Calculated properties

TiVC2 (P4/mmm, tetragonal) by RPBE -> formation energy per atom -0.65 eV atom⁻¹
TiSnS (P3m1, trigonal) by PBE -> formation energy per atom -0.67 eV atom⁻¹
Hg2SSe (R-3m, rhombohedral) by LAK (remark: doubtful: it includes the strain energy of another functional's geometry) -> formation energy per atom 0.17 eV atom⁻¹
IrNi3GeSi3 (Pm, monoclinic) by PBE -> formation energy per atom -0.49 eV atom⁻¹
HfTiN2 (C2, monoclinic) by PBE (remark: doubtful: it includes the strain energy of another functional's geometry) -> formation energy per atom -1.72 eV atom⁻¹
CsScMo2O8 (P-3m1, trigonal) by r2SCAN -> formation energy per atom -2.60 eV atom⁻¹
Heusler VNi2Sn (Fm-3m) by PBEsol -> formation energy per atom -0.16 eV atom⁻¹
Hg3SeTe2 (P3m1, trigonal) by PBEsol -> formation energy per atom -0.14 eV atom⁻¹
Fe3Pd (R-3m, rhombohedral) by MACE-MPA-0 (machine-learned potential) -> formation energy per atom 0.08 eV atom⁻¹
Ba2AlTaO6 (P4/mmm, tetragonal) by r2SCAN+D3(BJ)-ATM -> formation energy per atom -3.29 eV atom⁻¹
TiSiC2 (P-4m2, tetragonal) by r2SCAN+rVV10 -> formation energy per atom -0.18 eV atom⁻¹
MoRuSi (P-62m) by PBEsol -> formation energy per atom -0.38 eV atom⁻¹
ZnSnO2 (P4/nmm, tetragonal) by r2SCAN+rVV10 -> formation energy per atom -1.34 eV atom⁻¹
Al4Sb3As (P-43m, cubic) by PBE -> formation energy per atom -0.23 eV atom⁻¹
NiAgIn2 (C2/m) by PET-OMat-S (machine-learned potential) -> formation energy per atom -0.05 eV atom⁻¹
CaTi2O5 (Cmcm, orthorhombic) by PBE (remark: doubtful: it includes the strain energy of another functional's geometry) -> formation energy per atom -3.06 eV atom⁻¹
Pb3La3TlGa2 (P3) by PBE -> formation energy per atom -0.45 eV atom⁻¹
ScBiTi2O6 (P4/mmm, tetragonal) by PBEsol -> formation energy per atom -2.42 eV atom⁻¹
Au3In (Fm-3m, cubic) by TPSS -> formation energy per atom -0.10 eV atom⁻¹
ZrSi2C3 (P3m1, trigonal) by PET-MAD-S 1.6 (machine-learned potential) -> formation energy per atom -0.11 eV atom⁻¹
Be12Ta (I4/mmm, tetragonal) by SevenNet-0 (machine-learned potential) -> formation energy per atom -0.15 eV atom⁻¹
Ba2LaAu3O7 (Pmmm, orthorhombic) by LDA (remark: doubtful: it includes the strain energy of another functional's geometry) -> formation energy per atom -1.76 eV atom⁻¹
ScGaSe2Te (R3m, rhombohedral) by PBE+D3(BJ) -> formation energy per atom -0.87 eV atom⁻¹
3R-WS2 (R3m) by PBE (remark: doubtful: it includes the strain energy of another functional's geometry) -> formation energy per atom -0.79 eV atom⁻¹; vs observed: WS2 (P63/mmc): formation enthalpy = -259.4 kJ/mol (thermochemical tables)